According to GGA-PBEsol, an iodine substitutional on sulfur (site 1 of 2) in a sheet of Mo2S2SeTe (1 in 12) (remark: doubtful) has an E_vac − EF of 3.63 eV.
According to r²SCAN, magnesium sulfide (space group No. 136) has a ΔEf of -1.63 eV atom⁻¹. In experiments on MgS (Fm-3m), the formation enthalpy is -346 kJ/mol, or -1.793 eV/atom (298.15 K).
According to GGA-PBEsol, a neutral Fe vacancy in Fe2Pt3Ni3 (space group I4122) (32-atom cell, from the pure elements) has a defect formation enthalpy ΔHf of 1.37 eV.
At the r2SCAN+D3(BJ) level, the (001) surface plane of palladium selenide (Pd3Se4) (space group No. 12) (11.1 Å film) shows a surface energy per unit area of 1.22 J m⁻².
At the HSE06+D3 level, bromine nitrate (space group No. 19) shows a calculated largest Eg near the Fermi energy of 3.904 eV and a calculated electronic gap between occupied and empty levels of 3.904 eV.
At the r²SCAN level, MgAgAs-type AuErSn shows a mean atomic volume of 24.8 Å3/atom. In the lab, it shows a volume of 24.02 Å³/atom (diffraction).
At the r²SCAN level, As4CdGe2Zn (space group No. 82) shows a ΔEf of -0.18 eV atom⁻¹.
According to TM, PoTi (space group No. 194) (remark: doubtful: it includes the strain energy of another functional's geometry) has a ΔEf of -0.24 eV atom⁻¹.
According to HSE, the (010) surface plane of rubidium gold oxide (Rb4Au2O) (space group No. 12) (8.7 Å film) has a surface energy per unit area of 0.15 J m⁻².
According to HSE, the (001) surface of KScTi2O6 (space group C2/c) (8.8 Å film) has a calculated energy band gap of 4.92 eV.
According to HSE, the (100) surface of CaPtGeSi2 (space group I4mm) (12.8 Å film) (remark: doubtful: it includes the strain energy of another functional's geometry) has a surface energy per unit area of 0.92 J m⁻².
At the PET-OMat-S (machine-learned potential) level, the (110) surface plane of Ta2MoPd intermetallic (space group No. 123) (9.1 Å film) shows a surface energy per unit area of 2.13 J m⁻².
At the GGA-PBEsol level, a (110) thin film of titanium cobalt silicide (TiCo2Si) (about 8 Å thick) shows an E_vac − EF of 4.43 eV.
According to GGA-PBEsol, a neutral As vacancy (4-fold site) in LaCoAs2 (space group I4/mmm) (32-atom cell) (remark: doubtful: it relaxed to a cell whose proportions differ from the given one's by over 8%) has an average DOS within approximately ±0.4 eV of the Fermi level of 0.787 states/eV per atom, a net spin magnetisation per cell of 0.000 Bohr magnetons and a max. atomic spin moment ms of 0.000 Bohr magnetons.
At the HSE level, a (100) thin film of barium silver gallium germanide (BaAg2GaGe) (about 9 Å thick (on the ordered crystal's own axes), with Au for the outermost Ag) shows an E_vac − EF of 3.57 eV.
According to GGA-PBEsol, a neutral missing vanadium atom in Ca2VIr3 intermetallic (space group No. 194) (36-atom cell, from the pure elements) has a defect formation enthalpy ΔHf of 2.72 eV.
According to optB88-vdW, Mn substituting for Ta in TaP (space group I41md) (10% Mn) has a net spin magnetisation per cell of 1.91 Bohr magnetons and a max. atomic spin moment ms of 2.329 Bohr magnetons.
According to SOGGA, the (010) surface plane of CoNi5Zn6 intermetallic (space group No. 65) (5.8 Å film) has an average DOS within approximately ±0.2 eV of the Fermi level of 0.569 states/eV per atom.
At the r²SCAN level, yttrium iron germanide (YFe2Ge2) (space group No. 139) shows an average DOS within approximately ±0.4 eV of the Fermi level of 0.662 states/eV per atom, a DOS spin polarization near EF of -35.81 % and a max. atomic spin moment ms of 2.383 Bohr magnetons.
At the HISS level, the (11-20) surface plane of IrCo2NiGa4 intermetallic (space group No. 166) (4.1 Å film) (remark: doubtful: it includes the strain energy of another functional's geometry) shows a surface energy per unit area of 1.32 J m⁻².
At the GGA-PBEsol level, a (110) thin film of scandium ruthenium silicide (Sc4Ru3Si) (about 9 Å thick (on the ordered crystal's own axes), with Ir for the outermost Ru) shows an average nearest-neighbor distance ⟨dNN⟩ of 2.672 angstrom, a thickness t measured between outermost atomic centres of 7.369 angstrom and a dNN between a substituted site and the rest of the film of 2.583 angstrom.
At the HSE level, C substituting for N (next to 2 Nb and 4 Zr) in Zr2TiNb2N5 (space group I4mm) (1 in 25) (remark: doubtful: it includes the strain energy of another functional's geometry) shows a substitution energy of 1.22 eV.
At the GGA-PBEsol level, a neutral H interstitial in Y3Ir2In4 (space group P-6) (27-atom cell) shows an average DOS within approximately ±0.4 eV of the Fermi level of 0.544 states/eV per atom.
At the GGA-PBEsol level, MgAl11N8As4 (space group P3m1) (far pair) shows an average DOS within approximately ±0.4 eV of the Fermi level of 0.096 states/eV per atom and an energy of the pair relative to the two isolated defects of -0.224 eV.